Computed values

ScRh₃O₆ (R3) | r2SCAN meta-GGA | average volume per atom 10.9 Å^3/atom
SrCaO₂ (P4/mmm) | HSE06 hybrid DFT | calculated direct gap Eg^dir 4.94 eV | calculated fundamental gap including spin–orbit effects 4.90 eV
Ti₄TeO₁₁ (P1̄), temperature: 300 | HSE06 hybrid DFT | highest principal lattice thermal conductivity at 300 K from the Peierls–Boltzmann equation with the HSE06 hybrid functional 5.40 W/(m·K) | isotopically pure mean κL at 300 K (HSE06, BTE) 3.72 W/(m·K) | Γ_4ph/Γ_total of heat-carrying modes (300 K, BTE, HSE06) 12.7 % | phonon MFP at 50% of cumulative κL at 300 K from the HSE06 Boltzmann transport equation 13.8 nm | a-axis lattice thermal conductivity at 300 K (BTE, HSE06) 3.09 W/(m·K) | lattice thermal conductivity along the b axis at 300 K from the Boltzmann transport equation with HSE06 5.38 W/(m·K)
BaMn2OTe2 (Imm2) | r2SCAN meta-GGA | calculated direct gap Eg^dir 2.06 eV
Bi₂Ti₂O₇ (P3₂) | r2SCANh | total (electronic + ionic) dielectric constant 114.4; vs lab value: Bi2Ti2O7 (Fd-3m): static permittivity 104
WSi₂O₆ (C2/c) | Boltzmann equation in r2SCAN+U (remark: without scattering by spins) | κL,max/κL,min at 300 K from the r²SCAN+U phonon BTE 1.83 | lattice thermal conductivity along the least conductive direction at 300 K (BTE, r2SCAN+U) 4.22 W/(m·K) | r2SCAN+U direction-averaged lattice thermal conductivity κL at 300 K 5.69 W/(m·K)
Fe₃Ga₂Si₃ (P1̄), temperature: 300 | Boltzmann equation in PET-MAD, on a structure that the potential relaxed and DFT didn't | off-diagonal share of the lattice thermal conductivity at 300 K in an MLIP-based BTE calculation 4.96 % | four-phonon scattering rate normalized to the total rate for heat-carrying phonons at 300 K (BTE with MLP force constants) 3.6 % | cutoff MFP giving half of the total lattice thermal conductivity at 300 K by the BTE with a machine-learned force field 40.4 nm | κ_lat (a axis, 300 K, MLIP-BTE) 7.24 W/(m·K) | lattice thermal conductivity κb at 300 K from BTE calculations with an ML potential 6.75 W/(m·K) | lattice thermal conductivity along [001] at 300 K obtained by solving the BTE with MLIP force constants 6.56 W/(m·K)
InNb3Te2I6 (P3m1) | r2SCAN+rVV10 | average volume per atom 36.6 Å^3/atom
ScNiAs (F4̄3m), carriers: holes | full matrix elements in PBEsol, on HSE06's bands | full-matrix-element hole mobility 670 cm²/(V s)
Cu₂SiTe₃ (Pnma), temperature: 900, bands: hse06, carriers: holes, doping: 19 | AMSET without the carriers' screening of phonons (r2SCAN's bands fitted to HSE06's, with spin-orbit coupling) | p-type Seebeck coefficient S (10¹⁹ cm⁻³, 900 K, AMSET) 397 uV/K | peak thermoelectric power factor (PF) for holes along the most favorable axis calculated with AMSET at 900 K 26.7 μW/(cm K²) | p-type power factor anisotropy at 900 K (AMSET, best-axis peak over worst-axis value at the same doping) 2.1
KB₁₅N₁₅(N₃) (Pm) | at 0 K, r2SCAN+rVV10 | largest clamped electro-optic coefficient 4.44 pm/V | highest clamped EO figure of merit n³r 34.8 pm/V | clamped n³r/ε in the optimal direction (ε parallel to the applied field) 6.23 pm/V
LaPa₇O₁₉ (R3m) | HSEsol | calculated band-gap energy 3.55 eV
Sc₂Os₃Al (P6₃/mmc) | DFT-LDA | average volume per atom 15.9 Å^3/atom
YScTe₆ (Pmmn) | r2SCAN+rVV10 | calculated band-gap energy 0.00 eV
CaFe2O4-type BaGd₂O₄, (100)-oriented surface | r2SCAN meta-GGA | surface energy 0.93 J/m2
Ga₂O₃ (Cmc2₁) | r2SCAN meta-GGA | average volume per atom 14.3 Å^3/atom; vs lab value: Ga2O3 (C2/m): volume 10.44 Å³/atom (273 K, diffraction)
schafarzikite-type MgSb₂O₄, (100)-oriented surface | r2SCAN meta-GGA | surface energy 0.50 J/m2
V₂O₃F (Pmma) | r2SCAN+U | calculated band-gap energy 0.48 eV
CaCdS₂ (R3̄m) | r2SCAN+rVV10 | compression modulus 74 GPa
Li6Zn2In4Ga8Se12S5 (P3m1), start: r²SCAN | G0W0@r2SCAN | lowest direct r2SCAN+G0W0 bandgap 1.85 eV | difference between the direct and fundamental band gaps (G0W0 from r2SCAN) 0.00 eV
Ti₃Ru₂RhSiP₂ (Amm2) | r2SCAN+rVV10 | E_f -1.11 eV/atom
ScFeCo₂ (Fm3̄m) | phonons alone in PBEsol, with the spins held in order, at 300 K | ρph(300 K) 11.97 uOhm cm | phonon-limited electron MFP at 300 K 11.9 nm
Pb10Hf3Sn7O30 (R3) | HSE06 hybrid DFT | calculated band-gap energy 3.90 eV
ZnAl₄As₄Se (R3m), temperature: 300 | Boltzmann equation in PET-MAD, on a structure that the potential relaxed and DFT didn't | mean LTC at 300 K (phonon Boltzmann equation, machine-learned force field) 23.71 W/(m·K) | lattice thermal conductivity (LTC) along the highest-LTC direction, MLFF-based BTE, 300 K 27.20 W/(m·K) | smallest eigenvalue of κ_lat (ML potential, phonon BTE, T = 300 K) 16.74 W/(m·K) | lattice thermal conductivity anisotropy ratio κ_max/κ_min at 300 K (BTE, machine-learned potential) 1.63 | mean phonon thermal conductivity κph at 300 K for isotopically pure material (Boltzmann transport, machine-learned force field) 24.14 W/(m·K) | mode-averaged relative phonon linewidth ⟨Γ/ω⟩ (MLFF + BTE, 300 K) 0.58 %
GeAs2 (P-421m) | HSE06 hybrid DFT | calculated band-gap energy 1.39 eV; vs lab value: GeAs2 (Pbam): band gap 1.06 eV
NaBa2InTe3 (R3m) | r2SCAN meta-GGA | crystallographic density Dx 4.66 g/cm^3 | decomposition energy (negative if stable) 89 meV per atom | cohesive energy 3.49 eV/atom
Cs₂ZnTe₂ (Ibam), temperature: 300 | r2SCAN meta-GGA | lattice thermal conductivity κL in the c direction at 300 K from the phonon BTE with the r2SCAN functional 1.23 W/(m·K)
TlHoS₂ (R3̄m) | HSE06 hybrid DFT (remark: 4f levels left out) | calculated direct gap Eg^dir 3.23 eV
SnGeS₂ (Pmn2₁), (021)-oriented surface | r2SCAN+rVV10 | surface energy 0.38 J/m2
CsAu (Fm-3m), (210) surface | r2SCAN meta-GGA | surface energy 0.16 J/m2
MgTeS₃ (R3c) | r2SCAN+rVV10 | magnetic moment per atom 0.00 μB/atom
Sr₄Mn₃O₁₀ (Cmce), temperature: 300 | r2SCAN+U | r2SCAN+U BTE 4ph share of heat-carrying phonon scattering at T = 300 K 15.6 % | phonon mean free path at 50% cumulative lattice thermal conductivity at 300 K (BTE, r2SCAN+U) 5.1 nm